compound	symmetry	case	experiment	functional	remark	result
alpha-ZnP2	-	sheared by +3% between the [001] and [100] axes	unstrained ZnP2 (P21/c): static permittivity 9.1 (along a)	PBEsol	-	low-frequency dielectric constant 11.1
Br5 Cl1 Sn2 Sr1	Cm, monoclinic	-	-	PBEsol	-	V/N 32.6 Å³ per atom
MgZnIn intermetallic	F-43m, cubic	-	-	PET-OMat-S (machine-learned potential)	-	lowest zone-center optical phonon frequency (negative if imaginary) 135.6 1/cm
Nb4AlC2As	P-6m2	-	-	r2SCAN	-	E_form -0.68 eV per atom
Al1 As1 Ga4 P4	I-4m2, tetragonal	-	-	HSE06	-	E_form -0.54 eV per atom
IrPdCuAl intermetallic	F-43m, cubic	-	-	MACE-MPA-0 (machine-learned potential)	-	V/N 13.7 Å³ per atom
PtAuZn intermetallic	I4mm, tetragonal	-	-	PBEsol	-	bulk resistivity at room temperature 4.8 μΩ·cm
ordered ZnS0.5Te0.5	P-4m2, tetragonal	-	-	PBEsol	-	V/N 23.3 Å³ per atom
Hg7 Se1 Te6	R3m, rhombohedral	-	-	PET-OMAD-S (machine-learned potential)	without LO-TO splitting	highest-frequency Γ mode without LO–TO splitting 160 1/cm
Ti3NbIr2	Cmmm	-	-	PBEsol	-	density of electronic states g(E) within roughly 0.2 eV on either side of the Fermi level 0.533 states/eV per atom; orientationally averaged unscreened plasma frequency 4.468 eV; (ρλ)_avg over directions 12.56 10⁻¹⁶ Ω m²
ZrAuAl intermetallic	F-43m, cubic	(001) biaxial strain, ε = +1%	-	r2SCAN	-	calculated minimum direct energy gap 0.673 eV
manganese silver sulfide MnAg3S4	I-42m, tetragonal	-	-	MACE-MPA-0 (machine-learned potential)	-	V/N 22.5 Å³ per atom
MnRhTe	F-43m	-	-	HSE06	-	V/N 19.4 Å³ per atom
Li3 P2 Sb1 Sr3	P-62m, hexagonal	-	-	vdW-DF2	-	hole effective mass m_h* harmonically averaged over directions 0.309 mₑ; G_Hill 25.02 GPa; VRH Young's modulus 61.19 GPa; C11 59.75 GPa; C12 24.00 GPa
Tl4SbPBi2	I-4	-	-	AM05	-	calculated energy gap 0.00 eV
WC-type ZrSe	-	-	-	r2SCAN	-	maximum zone-centre vibrational frequency of the computational cell 246.8 1/cm
Hf4ZnInN2	P-6m2	-	-	TM	-	E_form -1.09 eV per atom
beryllium cadmium telluride Be4CdTe5	I-4m2, tetragonal	-	-	HSE06	-	calculated energy gap 2.56 eV
YCuAl2 intermetallic	Cmcm, orthorhombic	-	-	SevenNet-l3i5 (machine-learned potential)	doubtful: it relaxed to a cell whose proportions differ from the given one's by over 8%; without LO-TO splitting	highest-frequency Γ mode without LO–TO splitting 315 1/cm
strontium lead oxide Sr2PbO4	I4/mmm, tetragonal	-	-	PBEsol	-	electron band mass 0.40 mₑ
CaLaIn4 intermetallic	Imm2, orthorhombic	uniaxial strain ε = -2% along [100]	-	r2SCAN	-	unit-cell parameter a 4.718 Å; lattice constant b 7.684 Å; cell parameter along the c axis 9.181 Å; density 6.369 g cm⁻³; average nearest-neighbour interatomic distance 3.067 Å; min. Ca–1NN distance 3.405 Å
Cd2Al intermetallic	Cmmm, orthorhombic	at the lattice parameters of Zn2Al	-	PBEsol	-	density of electronic states g(E) within roughly 0.2 eV on either side of the Fermi level 0.283 states/eV per atom
lead mercury zinc telluride PbHg2ZnTe4	P3m1, trigonal	-	-	HSE06	-	V/N 36.3 Å³ per atom
MgCuP	P4/nmm	-	-	PBEsol	-	E_form -0.45 eV per atom
Ba2NiCu intermetallic	Amm2, orthorhombic	-	-	PBEsol	-	lowest zone-center optical phonon frequency (negative if imaginary) 58.50 1/cm
Ag2 Li1 S4 Sb1	I-4, tetragonal	uniaxial strain ε = +1% along [110]	-	PBEsol	without LO-TO splitting	highest-frequency Γ mode without LO–TO splitting 368 1/cm
S1 Se1 Sn3 Te1	I4mm, tetragonal	-	-	PBEsol	-	V/N 27.3 Å³ per atom
half-Heusler TaIrSn	-	-	-	rev-vdW-DF2	-	V/N 20.2 Å³ per atom
barium oxide Ba4O3	P-43m, cubic	(111) biaxial strain, ε = +1.2%	-	mBEEF	-	E(ε) − E(0) 1.158 meV/atom; mean in-plane stress (negative in compression) 0.628 GPa
cesium actinium fluoride CsAcF4	P4/mmm, tetragonal	uniaxial strain ∥ [001]: +3%, transverse dimensions constant	-	PBEsol+SOC	-	E(ε) − E(0) 4.288 meV/atom; uniaxial stress (+ tensile, − compressive) 2.168 GPa
tin oxide Sn4O5	I4/m, tetragonal	-	-	MACE-MPA-0 (machine-learned potential)	without LO-TO splitting	highest-frequency Γ mode without LO–TO splitting 367 1/cm
C1 N2 Ti1 W2	Amm2, orthorhombic	-	-	PET-OMAD-S (machine-learned potential)	-	V/N 10.0 Å³ per atom